Calculated properties

r²SCAN run on intermetallic Ti2CuAl2 in R3m finished: average volume per atom = 16 A^3/atom
PBEsol run on intermetallic CoNi3Sn2 in P-3m1, -3.6% equibiaxial strain in (0001) finished: average volume per atom = 13 A^3/atom
PBEsol run on intermetallic Pt3Mn4 in R3, at 10 GPa (remark: not the ground state; doubtful: the cells may be in different spin or electronic states, so their differences needn't come from the stated change) finished: average volume per atom = 12 A^3/atom
r2SCAN+D3(BJ) run on GeSn3S5Te3 in P3m1 finished: average volume per atom = 25 A^3/atom
PBEsol run on intermetallic Co2AuSn in P4/mmm, -2% equibiaxial strain in (100) finished: average volume per atom = 14 A^3/atom
PET-MAD-S 1.6 (machine-learned potential) run on intermetallic Ca4RhGa3 in Pmm2 finished: average volume per atom = 26 A^3/atom
LDA run on potassium sulfide (KS3) in C2 finished: average volume per atom = 26 A^3/atom
GFN1-xTB (tight binding) run on SnSi4Ge4C in Cm, +1.5% equibiaxial strain in (100) finished: average volume per atom = 21 A^3/atom
HSE06+D3 run on CdClI in P2_1/m, uniaxially strained by +2.4% along [001] finished: average volume per atom = 33 A^3/atom
rSCAN run on ordered Ge0.875Si0.125 in Cm, uniaxially strained by +1.5% along [100] finished: average volume per atom = 23 A^3/atom
r2SCAN+D3(BJ) run on C4H3BrN2 in P21/c, at 2 GPa finished: average volume per atom = 11 A^3/atom [expt.: C4H3BrN2 (P21/c) at ambient pressure: volume = 12.61 Å³/atom (193 K, diffraction)]
rev-vdW-DF2 run on Br in Cmce finished: average volume per atom = 31 A^3/atom [expt.: volume = 32.99 Å³/atom (170 K, diffraction)]
PET-OMat-S (machine-learned potential) run on hexagonal close-packed Ta finished: average volume per atom = 19 A^3/atom [expt.: Ta (P-421m): volume = 18.34 Å³/atom (diffraction)]
vdW-DF3-opt1 run on rubidium indium iodide (RbIn3I4) in Cmmm finished: average volume per atom = 42 A^3/atom
PBEsol run on CuGa2PSe2 in I-4m2 finished: average volume per atom = 21 A^3/atom
GFN1-xTB (tight binding) run on zinc blende Si0.5Ge0.5, uniaxially strained by +1% along [001] finished: average volume per atom = 23 A^3/atom
r²SCAN run on aluminum gallium tantalum oxide (AlGaTa2O8) in Cm finished: average volume per atom = 12 A^3/atom
PET-OMAD-S+D3(BJ) (machine-learned potential) run on C7H3IN4 in P2_1, at 1.5 GPa finished: average volume per atom = 11 A^3/atom [expt.: C7H3IN4 (P21) at ambient pressure: volume = 13.22 Å³/atom (100 K, diffraction)]
MS2 run on Cr3Ir in Pm-3n finished: average volume per atom = 12 A^3/atom [expt.: volume = 12.85 Å³/atom (diffraction)]
PBEsol run on CsLiCdSe2 in P2/m (remark: doubtful: it relaxed to a cell whose proportions differ from the given one's by over 8%) finished: average volume per atom = 28 A^3/atom
r²SCAN run on intermetallic CoNiAl2 in P4/mmm finished: average volume per atom = 12 A^3/atom
rev-vdW-DF2 run on iron niobium germanide (FeNbGe2) in Pmmn, magnetic configuration: parallel finished: average volume per atom = 15 A^3/atom
PET-MAD-S 1.6+D3(BJ) (machine-learned potential) run on AuC6F5 in Cmcm finished: average volume per atom = 13 A^3/atom
PET-MAD-S 1.6 (machine-learned potential) run on Pd6PTe2 in I4mm finished: average volume per atom = 18 A^3/atom
MS2 run on Sr2CaNAs in P4/mmm finished: average volume per atom = 25 A^3/atom
r²SCAN run on Ti5CuAl4 in P4/mmm finished: average volume per atom = 16 A^3/atom
optPBE-vdW run on intermetallic Ta3Ru in P4/mmm, +1.5% equibiaxial strain in (001) finished: average volume per atom = 17 A^3/atom
PBEsol run on ordered BaS0.2Se0.8 in Immm finished: average volume per atom = 35 A^3/atom
SevenNet-l3i5 (machine-learned potential) run on MgCu2SiSSe3 in P1, P1 order with 50% unlike pairs finished: average volume per atom = 22 A^3/atom
SevenNet-l3i5 (machine-learned potential) run on Bi5GeS4 in I4/m finished: average volume per atom = 26 A^3/atom
PET-OMAD-S (machine-learned potential) run on Si3Ge6C in R3m finished: average volume per atom = 20 A^3/atom
MACE-MPA-0 (machine-learned potential) run on intermetallic Mn2RuIn in F-43m finished: average volume per atom = 15 A^3/atom